Compound, Space group, System, Functional, Remark, Average volume per atom [A^3/atom], experiment
Ti3Pd5, P4/mmm, -, BEEF-vdW, -, 15.9, -
LuGaO₃, Imma, -, HSE06, -, 10.9, -
SnGeSc₄Te₈, R3m, -, HSE06, -, 33.2, -
Sr₃SnS₄, Pm3̄m, -, r2SCAN, -, 26.9, -
Sr₂MgCl₆, C2/m, -, PET-MAD-S 1.6+D3(BJ) (machine-learned potential), -, 24.9, -
Ni2In3Bi, Fmm2, -, PET-OMat-S (machine-learned potential), -, 19.8, -
CaYB₂O₆, R3̄, -, SevenNet-0 (machine-learned potential), -, 12.6, -
Mg₅NiIn, P4/mmm, -, GAM, -, 20.9, -
Cu9In4, P-43m, -, PBEsol, -, 14.2, -
In₂BiS, P4/mmm, -, PBEsol, -, 26.1, -
Zr₃S₂Se₂Te₂, P3̄m1, -1% biaxial strain in the (0001) plane, r2SCAN+D3(BJ), -, 25.9, -
Sn₄H₆Cl₁₀Si₄, P1̄, -, rVV10, -, 24.4, -
Ti₅V₂, I4/mmm, -, PET-OMat-S (machine-learned potential), -, 16.3, -
CdPb₄Se₅, I4/mmm, -, HSE06, -, 28.4, -
In₄STe₅, C2/m, -, r2SCAN, doubtful: this method may have relaxed the cell to another structure than the given one, 31.4, -
RbKCu₂H₄, F4̄3m, -, r2SCAN-L, -, 14.1, -
Re₃ZrS₄Te₄, R3m, -, PBEsol, -, 22.4, -
InN, F-43m, at 10 GPa, r2SCAN, -, 14.7, InN (P63mc) at ambient pressure: volume = 15.39 Å³/atom (diffraction)
moganite (silica), C2/c, +1.6% biaxial strain in the (010) plane, MACE-MPA-0 (machine-learned potential), -, 14.2, "unstrained SiO2 (C2/c): volume = 12.67 Å³/atom (298 K, diffraction)"
FeC₆Ge₂N₆, P3̄, at 2 GPa, rev-vdW-DF2, "doubtful: the cells may differ in a second way, such as a distortion that only some of them made, so their differences needn't come from the stated change", 13.9, -
CsY₂TlTe₄, P6̄m2, -, PET-MAD-S 1.6 (machine-learned potential), -, 37.3, -
IrPtCuAl₃, Pmm2, -, PET-OMat-S (machine-learned potential), -, 16.7, -
CuMo₈, I4/mmm, -, HSE06, -, 15.1, -
Mo2RhNi, Pmmn, +0.75% biaxial strain in the (001) plane, MACE-MPA-0 (machine-learned potential), -, 14.2, -